DFT results

Sn4GeS5Se5 (Cm), two-dimensional (2D) nanosheet, 2-layer
functional: HSE06+D3
calculated band gap: 1.28 eV

TaSnSe2 (11-20) (P63/mmc), thickness t = 5.1 Å
functional: r²SCAN
calculated band gap: 0.00 eV

SrIr2In2 (100) (I4/mmm), thickness t = 6.7 Å
functional: HSE06
calculated band gap: 0.00 eV

AmOCl (100) (P4/nmm), thickness t = 3.9 Å
functional: HSEsol
remark: doubtful
calculated band gap: 2.44 eV

Sc3GaO, (110)-cut slab, ca. 13 Å thick, in the ordered crystal's own setting
functional: HSE06
calculated band gap: 0.00 eV

RbMnSe2 (I-4m2)
functional: vdW-DF-cx
calculated band gap: 0.00 eV

Mg2RhSi (10-10) (P63/mmc), thickness t = 7.2 Å
functional: HISS
calculated band gap: 0.00 eV

Cs3IrH6 (110) (Fm-3m), thickness t = 9.5 Å
functional: HSE06
calculated band gap: 2.52 eV

TiCu2 (P6/mmm)
functional: HSE06
calculated band gap: 0.00 eV

Al3BNP3 (P1)
functional: HSE12s
calculated band gap: 0.93 eV

SrGe2 (R-3m), (11-20) surface, 6.2 Å film
functional: optPBE-vdW
calculated band gap: 0.00 eV

MgAgCl3 (R-3)
functional: SOGGA
calculated band gap: 2.78 eV

ordered PbSe0.5Te0.5 (100) (I41/amd), thickness t = 9.4 Å
functional: HISS+SOC
calculated band gap: 0.33 eV
lab value: bulk PbSe0.5Te0.5 (alloy, Fm-3m): band gap = 0.3 eV (300 K, optical gap)

Ag4Al3 (Immm)
functional: v2-sregTM
calculated band gap: 0.00 eV

Cs3RbTl2Cl10 (Pmm2)
functional: optB88-vdW
calculated band gap: 2.33 eV

Zr2CuAuIn2 (P-4m2)
functional: PBEsol
calculated band gap: 0.00 eV

CdHgZn2Te4 (Cm)
functional: HSE12
calculated band gap: 1.55 eV

CuRu4Ni3 (P2/m)
functional: HSE12
calculated band gap: 0.00 eV

MgY2MnB (P4/mmm)
functional: HSE06
calculated band gap: 0.00 eV

LiN3 (R-3m)
functional: LAK
calculated band gap: 4.09 eV

Ir3Fe3Ni (Cmcm)
functional: PBEsol
remark: not the ground state
calculated band gap: 0.00 eV

Zr3RhN, (110)-cut slab, ≈9-Å-thick layer with the outermost Zr substituted by Hf, indices in the ordered crystal's lattice basis
functional: PBEsol
calculated band gap: 0.00 eV

La2PdGa (110) (P4/mmm), thickness t = 5.1 Å
functional: HSE06
calculated band gap: 0.00 eV

MgZr2Pt (P4mm)
functional: HSE06
calculated band gap: 0.00 eV

Sr2ZnPAs (Cmc21), (100) surface, 8.4 Å film
functional: PBEsol
calculated band gap: 0.61 eV

CaMg6Zn6 (10-11) (P6/mmm), thickness t = 12.6 Å
functional: GAM
calculated band gap: 0.00 eV

Pt2Ni (100) (I4/mmm), thickness t = 4.1 Å
functional: HSE06
calculated band gap: 0.00 eV

Cr8Co (110) (I4/mmm), thickness t = 11.9 Å
functional: r2SCAN+rVV10
remark: doubtful
calculated band gap: 0.00 eV

Zr2CrN3 (010) (Immm), thickness t = 9.0 Å
functional: PBEsol
calculated band gap: 0.00 eV

Ni2HfGe2 (I4/mmm)
functional: HISS
calculated band gap: 0.00 eV

ordered LaIn0.25Ga0.75 (11-20) (R-3m), thickness t = 10.6 Å
functional: HSE06
calculated band gap: 0.00 eV

Mg4La2IrRh (010) (Amm2), thickness t = 4.1 Å
functional: HSE06
calculated band gap: 0.00 eV